PBEsol predicts that Mg2Sc (#194) has a volume of 23.1 Å³ per atom.
PBEsol gives Sc2AlBP4 (#8) a volume of 18.7 Å³ per atom.
MACE-MPA-0 (machine-learned potential) gives CoB (Pnma) a volume of 7.8 Å³ per atom. When it is measured, the volume is 7.86 Å³/atom (diffraction).
MACE-MPA-0 (machine-learned potential) predicts that MgBe3O4 (#8) has a volume of 8.4 Å³ per atom.
PET-OMat-S (machine-learned potential) predicts that ordered MnSb0.75As0.25 (#187) has a volume of 19.1 Å³ per atom.
PET-OMAD-S (machine-learned potential) gives InGa5As2P4 (#1) a volume of 21.8 Å³ per atom.
PBEsol gives GaSbSeTe2 (Imm2) a volume of 26.5 Å³ per atom.
PBE+D3 predicts that In2AlGaS6 (#146) has a volume of 20.0 Å³ per atom.